First-principles data

[HSE06@PBE] ordered AlP₀.₆As₀.₄ in Imm2, orthorhombic, (100) surface plane, 7.9 Å slab: ionization potential = 6.05 eV
[PBEsol] ordered Ga₀.₅Al₀.₅P in R3m, rhombohedral, (112̄0) surface plane, 7.7 Å slab: ionization potential = 5.58 eV
[HSE06@PBE] α-SnSe in Pnma, sheet, 1 layer: ionization potential = 4.60 eV [lab value: SnSe (orthorhombic (GeS-type, Pnma)): ionisation energy 4.92 eV ((100) face, XPS secondary cut-off)]
[PBEsol] ordered AlSb₀.₅P₀.₅ in R3m, rhombohedral, (112̄0) surface plane, 8.2 Å slab: ionization potential = 5.18 eV
[PBE] cesium oxide (Cs₂O) in R3̄m, rhombohedral, (112̄0) surface plane, 6.4 Å slab: ionization potential = 2.26 eV
[r2SCAN] alpha-cristobalite silica, (001) surface plane, 8.8 Å slab: ionization potential = 8.40 eV [lab value: SiO2 (amorphous): ionisation energy 9.4 eV]
[r2SCAN+D3(BJ)] ordered InTe₀.₅Se₀.₅ in R3m, rhombohedral, ultrathin sheet, 1-layer (remark: doubtful): ionization potential = 5.55 eV
[PBE+D4] CuAsS, film with its surfaces parallel to the (001) planes, approx. thickness 11 Å, Li instead of the outermost As: ionization potential = 4.41 eV
[PBE] corundum-type In2O3 in R-3c, (0001) surface, 7.2 Å film: ionization potential = 6.52 eV [lab value: In2O3 (Ia-3): ionisation energy 8.15 eV]
[PBE] LiCuS₂ in Pnnm, orthorhombic, (100) surface plane, 5.8 Å slab: ionization potential = 6.48 eV
[PBEsol] Ga5As4Sb in Imm2, (100) surface, 8.1 Å film: ionization potential = 4.89 eV
[PBEsol+D3] Sn3SSe5 in Cm, sheet, 4 layers (remark: doubtful): ionization potential = 5.75 eV
[HSE06] β-Si3N4 in P63/m, (0001) surface, 4.4 Å film: ionization potential = 6.63 eV
[HSE06@PBE] alpha-quartz germanium dioxide, (0001) surface plane, 9.5 Å slab: ionization potential = 9.61 eV
[rSCAN] platinum ditelluride (PtTe₂), ultrathin sheet: ionization potential = 5.05 eV
[PBEsol] SrPbTe2 in R-3m, (11-20) surface, 9.4 Å film: ionization potential = 4.66 eV